First-principles data

At the LDA level, ordered PbSe0.5Te0.5 [P2/m, No. 10] (ordered P2/m structure) (remark: doubtful: it includes the strain energy of another functional's geometry) shows a formation energy per atom of -0.40 eV atom⁻¹. At the MACE-MPA-0 (machine-learned potential) level, ordered MnS0.8Se0.2 [Cm, No. 8] shows a formation energy per atom of -0.50 eV atom⁻¹. According to PBE, ordered Hf0.5Ti0.5Si [P21/m, No. 11] has a formation energy per atom of -0.77 eV atom⁻¹. At the PBEsol level, Al6P4SbAs [Cm, No. 8] shows a formation energy per atom of -0.45 eV atom⁻¹. At the LDA level, HfGeO4 [P-4m2, No. 115] shows a formation energy per atom of -2.71 eV atom⁻¹. According to PET-OMat-S (machine-learned potential), V3Co4NiSi4 [Pm] has a formation energy per atom of -0.52 eV atom⁻¹. According to PBE+U, Rb2AgMnF6 [Fm-3m] has a formation energy per atom of -2.62 eV atom⁻¹. According to PBE, a sheet of Hf3S5Te has a formation energy per atom of -1.46 eV atom⁻¹. At the PBEsol level, Ge2Sn2S3Se [Cm, No. 8] shows a formation energy per atom of -0.36 eV atom⁻¹. According to r2SCAN, Zr2GeSiTe8 [Pmmm, No. 47] has a formation energy per atom of -0.30 eV atom⁻¹. According to PET-MAD-S 1.6+D3(BJ) (machine-learned potential), SrF2 [P42/mnm, No. 136] has a formation energy per atom of -4.17 eV atom⁻¹. Experiment gives SrF2 (cubic, Fm-3m) a formation enthalpy of -1233 kJ/mol. At the PBE+U level, HfMnHgF7 [Cmcm, No. 63] shows a formation energy per atom of -3.18 eV atom⁻¹. According to SevenNet-0 (machine-learned potential), Al2Ga2N3As [Cm, No. 8] has a formation energy per atom of -0.43 eV atom⁻¹. According to rev-vdW-DF2, ordered Ge0.5Si1.5C3 [R3m, No. 160] has a formation energy per atom of 0.68 eV atom⁻¹. At the PBE level, PdK2O2 [Immm, No. 71] shows a formation energy per atom of -1.12 eV atom⁻¹. At the SevenNet-l3i5 (machine-learned potential) level, C15 ScIr2 [Fd-3m] shows a formation energy per atom of -0.75 eV atom⁻¹. As measured, ScIr2 (Fd-3m) has a formation enthalpy of -198.9 kJ/mol (powder, direct synthesis calorimetry).